crystal  symmetry  case  functional  remark  formation energy per atom [eV/atom]  experimental value
Lu4In4AlGaN10  Pm  -  PBE  doubtful: it includes the strain energy of another functional's geometry  -0.79  -
L12 Pt3Ga  -  -  PBEsol  -  -0.45  formation enthalpy = -165 kJ/mol (powder, direct synthesis calorimetry at 1373 K)
KScSn2O6  Pmm2  -  MACE-MPA-0 (machine-learned potential)  -  -2.12  -
In2GaAl3N6  Cm  -  LDA  doubtful: it includes the strain energy of another functional's geometry  -0.95  -
KAlHf2O6  P4/mmm  -  r2SCAN  -  -2.71  -
RuCu  C2/m  -  PBE  -  0.21  -
hexagonal CoNiP  P-62m  -  PET-OMat-S (machine-learned potential)  -  -0.50  -
Ge3Si3N8  R3  -  revPBE  doubtful: it includes the strain energy of another functional's geometry  -0.36  -
AgGaSTe  Aem2  -  PBE  -  -0.33  -
LuNbO4 (lutetium orthoniobate)  P21  -  PBEsol  -  -3.19  -
Ir3CuAl12  Pmm2  -  r2SCAN  -  -0.54  -
Ta4Si3Ge  Cmmm  -  LAK  doubtful: it includes the strain energy of another functional's geometry  -0.08  -
WTaS3Te  P3m1  -  PBE+D3(BJ)  -  -0.79  -
LaZrNO2  I212121  -  SCAN  doubtful: it includes the strain energy of another functional's geometry  -3.15  -
NiCuSn2  P-3m1  -  PBEsol  -  -0.20  -
Ni2Ge (dinickel germanide)  P63/mmc  -  LDA  doubtful: it includes the strain energy of another functional's geometry  -0.27  Ni2Ge (Pnma): formation enthalpy = -110.1 kJ/mol
WSeTe  P-3m1  P-3m1 order with 25% unlike pairs  PET-OMat-S+D3(BJ) (machine-learned potential)  -  -0.29  -
Pb2HfSnO6  Amm2  -  PBEsol  -  -2.08  -
Li2Mg3F8  R-3m  -  rev-vdW-DF2  -  -3.45  -
Cd3S2Se  P-3m1  -  r2SCAN  -  -0.71  -
Fe2Co3Ni3  R-3m  -  PET-OMat-S (machine-learned potential)  -  0.06  -
SrNi2B2O7  C2  -  PBE+U  -  -2.12  -
TiNbSi2  Immm  -  r2SCAN  doubtful: it includes the strain energy of another functional's geometry  -0.46  -
RuIr2Co  C2/m  -  MACE-MPA-0 (machine-learned potential)  -  0.04  -
HfZrSi4N6  P3m1  -  PET-OMat-S (machine-learned potential)  -  -0.66  -
K6CO  P-6m2  -  PBE+D3  doubtful: it includes the strain energy of another functional's geometry  0.33  -
CuSbCl4  C2/m  -  PET-OMat-S+D3(BJ) (machine-learned potential)  -  -0.85  -
TiMo3C4  C2/m  -  PET-OMAD-S (machine-learned potential)  -  -0.23  -
HfTiWSi6  P2  -  LDA  doubtful: it includes the strain energy of another functional's geometry  -0.54  -
Ge4PbC3  P3m1  -  r2SCAN  doubtful: it includes the strain energy of another functional's geometry  0.84  -
TaNbMn4  F-43m  -  r2SCAN  doubtful: it includes the strain energy of another functional's geometry  0.03  -
Rb2PdCl4 (rubidium tetrachloropalladate(II))  P4/mmm  -  MACE-MPA-0 (machine-learned potential)  -  -1.50  -